First-principles data

Calculations on matlockite-type BaFCl in P4/nmm (+1.2% shear strain between [001] and [110]) with HSE12s yield a theoretical band gap of 7.0 eV.
Calculations on Ca2PtO4 (calcium platinum oxide) in Cmmm with DD-r²SCANH yield a theoretical band gap of 4.0 eV.
Calculations on the Ir-Pt-Pd compound IrPt2Pd in P4/mmm with HSE06 yield a theoretical band gap of 0.0 eV.
With HSE06, we obtain for CsPSSe2 in Immm (uniaxial strain ∥ [100]: -0.8%) a theoretical band gap of 2.4 eV.
With SOGGA, we obtain for K2NiF4-type Ca2SiO4 in I4/mmm (+1% biaxial strain in the (100) plane) a theoretical band gap of 4.2 eV.
Calculations on ordered Hg0.4Zn0.6S0.6Se0.4 in R3m with PBEsol yield a theoretical band gap of 0.0 eV.
With HSE06, we obtain for Lu4Ir2AgAuC2 in I4/mmm a theoretical band gap of 0.0 eV.
With HSEsol, we obtain for A15 Mo3Ir (at a pressure of 2.5 GPa) a theoretical band gap of 0.0 eV. In experiments on Mo3Ir (Pm-3n) at ambient pressure, the band gap is 0 eV (a metal, no gap).
With HSE06, we obtain for MgGa2SiP4 in I-42m (in the MgGa2SiAs4 lattice) a theoretical band gap of 1.9 eV.
With HSE12s, we obtain for ordered Rb0.5K0.5Cl in R-3m a theoretical band gap of 6.4 eV.
With rSCAN, we obtain for La2YO3 (lanthanum yttrium oxide) in P-3m1 (+2.4% equibiaxial strain in (0001)) a theoretical band gap of 0.0 eV.
Calculations on the Au-In compound Au3In in Pm-3m (in the Pd3In lattice) with r²SCAN yield a theoretical band gap of 0.0 eV.
Calculations on SiGe7 in P-4m2 (-1% uniaxial strain along [110]) with LDA (remark: doubtful: the gap is so narrow that the bands may be crossed or inverted) yield a theoretical band gap of 0.1 eV.
With HSE06, we obtain for HgZnSi2P4 in I-4 a theoretical band gap of 2.2 eV.
With DSH, we obtain for GePtO4 in I4_1md a theoretical band gap of 3.6 eV.
With DD-r²SCANH, we obtain for tetragonal lanthanum vanadate a theoretical band gap of 5.5 eV. When LaVO4 (monoclinic monazite, P21/c) is measured, the band gap is 3.5 eV (powder).
Calculations on NbZrTi2N4 (niobium zirconium titanium nitride) in Pmm2 with SCAN yield a theoretical band gap of 0.0 eV.
Calculations on calcite LuBO3 in R-3c with LDA yield a theoretical band gap of 5.1 eV.
With DD-PBE0, we obtain for ordered Hg0.25Cd0.25Zn0.5Se in Pmm2 a theoretical band gap of 1.1 eV.
With r²SCAN+D3(BJ), we obtain for La4Se3OAt4 in Cm a theoretical band gap of 2.3 eV.
With HSE06, we obtain for the Nb-Ti-Mo compound Nb2TiMo in F-43m (in the Nb2WMo lattice) a theoretical band gap of 0.0 eV.
With r²SCAN, we obtain for BaSrSc2Te6 in Cm a theoretical band gap of 1.4 eV.
Calculations on TiPt2Se4Te2 in P-3m1 with HSE06 yield a theoretical band gap of 0.0 eV.
With DD-RSH-CAM, we obtain for RbHSe in P21/m a theoretical band gap of 5.1 eV.